DFT results

Crystal  Space group  System  observed  Method  Remark  Result
Al4CdZnO8  C2/m  -  -  hybrid DFT (HSE06)  -  theoretical band-gap energy 4.36 eV
Ag2LiSbS4  I-4  -  -  DFT (r2SCAN)  -  softest optical mode frequency at q = 0 (negative if unstable) 28.03 cm^-1
ZnNiGe  Pmmm  -  -  DFT-PBEsol  -  average volume per atom 14.7 A^3/atom
AlS  Fmm2  -  -  DFT (LDA)  -  theoretical band-gap energy 1.18 eV
VKBr5Cl  Imm2  -  -  DFT-PBEsol  -  formation energy -1.10 eV per atom
CdHg2ZnTe4  Pmm2  -  -  DFT (r2SCAN)  without LO-TO splitting  maximum zone-center phonon frequency (no LO-TO splitting) 169 cm^-1
Cu4SrSb2  R-3m  keeping the SrCu4As2 lattice  -  PET-OMat-S (machine-learned potential)  -  softest optical mode frequency at q = 0 (negative if unstable) 56.74 cm^-1
InS  R-3m  -  InS (Pnnm): electron mobility = 50 cm²/(V s) (single crystal, 295 K, Hall mobility, Hall effect); InS (orthorhombic, Pnnm): electron mobility = 50 cm²/(V s)  PBEsol on HSE06 bands with spin–orbit coupling  doubtful  isotropically averaged electron mobility μe at 300 K 572.2 cm² V⁻¹ s⁻¹; μn (⊥ c, T = 300 K) 511.9 cm² V⁻¹ s⁻¹; electron mobility along the c axis at 300 K 692.9 cm² V⁻¹ s⁻¹; mean μe in the strained plane at 300 K 511.9 cm² V⁻¹ s⁻¹; electron mobility μe normal to the strain plane at 300 K 692.9 cm² V⁻¹ s⁻¹; hole mobility μh at 300 K (averaged over directions) 74.05 cm² V⁻¹ s⁻¹
Au2NaCl3  I4/mmm  -  -  DFT-PBEsol  -  softest optical mode frequency at q = 0 (negative if unstable) -47.51 cm^-1
ZnRh2Ir  I-4m2  -  -  hybrid DFT (HSE06)  -  average volume per atom 13.6 A^3/atom
ScGa2AlN4  P3m1  -4.5% biaxial strain in the (0001) plane  -  DFT (LDA)  -  average volume per atom 10.9 A^3/atom
LuAcTe3  Cmcm  -  -  hybrid DFT (HSE06)  -  softest optical mode frequency at q = 0 (negative if unstable) 41.65 cm^-1